{"formula": "anatase TiO₂", "xc": "HSEsol", "theoretical energy gap [eV]": 3.58, "measured": "band gap = 3.2 eV (anatase)"}